First-principles data

As measured, MgGeO3 (Pbca) has an optical gap of 5.68 eV (polycrystal, 295 K, diffuse reflectance).
Q: What does HSE06@PBE give for MgGeO3 (#155)?
A: The calculated band gap is 4.90 eV.